Simulation summary

PET-OMAD-S (machine-learned potential) run on orthorhombic Mo2CoB2 in No. 71 finished: lowest ω_opt(Γ) (< 0 if imaginary) = 209.2 cm^-1
PET-OMAD-S (machine-learned potential) run on rhombohedral CsInS2 in No. 166 (remark: without LO-TO splitting) finished: ω_max(Γ) = 276 cm^-1
DFT (r2SCAN) run on chalcopyrite lithium indium diselenide in No. 122 finished: formation enthalpy = -1.05 eV/atom
DFT (r2SCAN) run on Ti4IrZn in P4/mmm finished: V/N = 15.7 Å^3/atom
MACE-MPA-0 (machine-learned potential) run on hexagonal LiAuSn in No. 194 finished: V/N = 19.6 Å^3/atom; vs experiment: volume = 19.01 Å³/atom (diffraction)
DFT-PBEsol run on orthorhombic Li2CaGeSe2S2 in No. 42 finished: formation enthalpy = -1.16 eV/atom
Stillinger-Weber (force field) run on rhombohedral ordered Cd0.4Zn0.6S0.6Se0.4 in No. 160 finished: bulk modulus = 74 GPa
HSE12s run on CaLaPtCu in Amm2 finished: V/N = 25.0 Å^3/atom
DFT-PBEsol run on tetragonal MnNiGa in No. 107 finished: bulk modulus = 156 GPa; vs experiment: MnNiGa (hexagonal, low-pressure, P63/mmc): bulk modulus = 93.7 GPa (300 K, synchrotron powder XRD in diamond anvil cell)
r2SCAN+rVV10 run on tetragonal LaCr2Si2C in No. 123, uniaxial strain ∥ [001]: -1% finished: electronic density of states near the Fermi level (within about 0.2 eV) = 0.552 states/eV per atom, strain energy per atom = 1.220 meV per atom, uniaxial stress σ (positive in tension) = -2.776 GPa
DFT-PBEsol run on ZrRuPdGa in F-43m, on the lattice of ZrRuCoGa finished: mean nearest-neighbour distance = 2.645 Å, ⟨d⟩ from the Pd site to its 8 NNs = 2.645 Å
hybrid DFT (HSE06) run on Li3NbO4 in I4/mmm, +1.5% biaxial strain in the (110) plane finished: theoretical Eg (direct) = 2.730 eV, strain energy per atom = 2.918 meV per atom, average in-plane normal stress (+ tensile, − compressive) = 3.424 GPa
r2SCAN+D3(BJ)-ATM run on tetragonal ordered Hf0.25Zr0.75VGe in No. 107 finished: formation enthalpy = -0.76 eV/atom
AM05 run on rhombohedral Hf2In2N in No. 166 finished: theoretical energy gap = 0.00 eV
r2SCAN-L run on HfRh2Zn in Pmmm, on the lattice of TaRh2Zn finished: theoretical energy gap = 0.00 eV
PET-MAD-S 1.6 (machine-learned potential) run on rhombohedral ordered PbCdS1.5Se0.5 in No. 166, shear strain of +1.2% between the [1-100] and [0001] directions finished: lowest ω_opt(Γ) (< 0 if imaginary) = 42.47 cm^-1
DFT (r2SCAN) run on TiIr in P4/mmm finished: electronic density of states near the Fermi level (within about 0.2 eV) = 0.898 states/eV per atom, mean carrier speed at the Fermi energy = 4.416 10⁵ m/s, Drude ħω_p (rms average over x, y and z) = 6.207 eV, ħω_p,ab = 5.646 eV, intraband plasma energy for polarisation parallel to the c axis = 7.199 eV, directionally averaged resistivity–mean free path product = 6.736 10⁻¹⁶ Ω m²
DD-r2SCANH run on Ca2Ga2S5 in P-3m1 finished: theoretical Eg (direct) = 2.425 eV
hybrid DFT (HSE06) run on orthorhombic ordered Si0.5Sn0.5 in No. 25 finished: theoretical energy gap = 0.86 eV
DFT (r2SCAN) run on tetragonal diplatinum silicide (Pt2Si) in No. 139 finished: electronic density of states near the Fermi level (within about 0.2 eV) = 0.320 states/eV per atom, mean carrier speed at the Fermi energy = 8.283 10⁵ m/s
DFT (r2SCAN) run on tetragonal TiAgZnSn in No. 99 finished: theoretical energy gap = 0.00 eV
DFT (r2SCAN) run on orthorhombic Ca2SbF in No. 59 (remark: without LO-TO splitting) finished: ω_max(Γ) = 278 cm^-1
LDA (VWN) run on L12 MnNi3 in No. 221, uniaxial strain ∥ [110]: +1% finished: magnetization M = 1.10 Bohr magnetons per atom; vs experiment: unstrained MnNi3 (Cu3Au type (L1_2), Pm-3m): saturation moment per atom = 1.02 μB
DFT-PBEsol run on orthorhombic VMo3 in No. 71 finished: bulk modulus = 263 GPa